formula	symmetry	case	measured	method	remark	result
hexagonal Ga2S3	P61	Ge substituting for Ga (site 2 of 2), 1 in 12	undoped Ga2S3 (monoclinic, Cc): band gap = 3.05 eV (single crystal, 300 K, thermoreflectance)	HSE06	doubtful	computed maximum bandgap in the neighbourhood of the Fermi energy 1.486 eV
NpAsS	No. 129	(1 0 0)-oriented surface, thickness t = 7.6 Å	-	LDA	-	magnetization M 1.23 Bohr magnetons per atom
MgTaGe	-	slab model of the (001) surface, ca. 14 Å thick, in the ordered crystal's own setting, outermost Mg sites occupied by Cd	-	optB88-vdW	-	computed bandgap energy 0.00 eV
NaLa2C3O9F	No. 187	-	-	DD-RSH-CAM	-	computed maximum bandgap in the neighbourhood of the Fermi energy 8.832 eV; computed HOMO-LUMO energy gap ΔEHL 8.832 eV
Sc2Ag2Al	No. 65	(1 1 0)-oriented surface, thickness t = 8.4 Å	-	r²SCAN	-	surface energy σ 1.54 J/m²
Na3LiTi4Ir4Sn4	P-43m	-	-	MACE-MPA-0 (machine-learned potential)	-	cell volume per atom 16.6 Å^3/atom
RbVBr3	-	slab model of the (10-10) surface, around 13 angstroms thick, outermost rubidium swapped out for potassium	-	HSE06	-	largest local magnetic moment (spin contribution) 2.662 μ_B
α-nickel(II) molybdate	-	Sb_Ni defect (site 2 of 2), 1 out of 4	-	HISS	-	computed HOMO-LUMO energy gap ΔEHL 0.000 eV; total spin magnetic moment of the cell 5 μ_B; largest local magnetic moment (spin contribution) 1.778 μ_B
Ta3In2Se6	No. 155	(10-11)-oriented surface, thickness t = 10.1 Å	-	r²SCAN	doubtful: it includes the strain energy of another functional's geometry	surface energy σ 0.86 J/m²
Ba6FeCoC8	No. 2	-	-	PET-OMat-S (machine-learned potential)	-	aggregate shear-wave velocity VS 1.794 km s⁻¹; θD^el 214.8 K
Nb2PdPtGe2	Pmc21	-	-	MS-B86bl	-	heat of formation -0.63 eV atom⁻¹
MoPd5	No. 189	(10-10)-oriented surface, thickness t = 8.3 Å	-	r²SCAN	-	vacuum work function 4.72 eV
LaZnAs2	P4/nmm	(100) surface, 4.1 Å film	-	rev-vdW-DF2	-	vacuum work function 4.42 eV
Ta4CS5	No. 12	(1 0 0)-oriented surface, thickness t = 7.3 Å	-	MS1	doubtful: it includes the strain energy of another functional's geometry	surface energy σ 0.17 J/m²
Ba2PtAl	No. 160	-	-	r²SCAN	doubtful	Fermi-surface average of vF 2.472 10⁵ m/s
B19 WIr	-	(0 0 1)-oriented surface, thickness t = 9.6 Å	-	r²SCAN	-	vacuum work function 5.15 eV
K3Cu3As2	R-3m	-	-	HLE17	-	computed maximum bandgap in the neighbourhood of the Fermi energy 2.070 eV; computed HOMO-LUMO energy gap ΔEHL 2.070 eV
strontium selenite	No. 11	-	SrSeO3 (phase not stated): formation enthalpy = -250.4 kcal/mol (298 K)	r2SCAN+D3(BJ)	doubtful: it includes the strain energy of another functional's geometry	heat of formation -2.13 eV atom⁻¹
MnNi3	I4/mmm	(100) surface, 3.5 Å film	-	r²SCAN	not the ground state	magnetization M 1.60 Bohr magnetons per atom
Ba2LaCu5S6	No. 12	-	-	HISS	-	computed maximum bandgap in the neighbourhood of the Fermi energy 2.138 eV; computed HOMO-LUMO energy gap ΔEHL 2.138 eV
scheelite-type zirconium orthogermanate	-	Sc_Ge defect, 1 out of 8	-	r²SCAN	-	total spin magnetic moment of the cell 1 μ_B; largest local magnetic moment (spin contribution) 0.103 μ_B
Ti3Se4	No. 176	Zr_Ti defect, 1 out of 12	-	r2SCAN+SOC	doubtful: the average over energy may be far from the value at the Fermi level itself, and can even change the other way	DOS within ~0.4 eV of EF 0.591 states/eV per atom
ordered ScFe2Si0.5Ge0.5C	No. 38	-	-	HSE06	-	heat of formation 0.08 eV atom⁻¹
Y6PSe3S2	No. 12	neutral Se_S defect, supercell of 36 atoms	-	PBEsol	-	DOS within ~0.4 eV of EF 0.385 states/eV per atom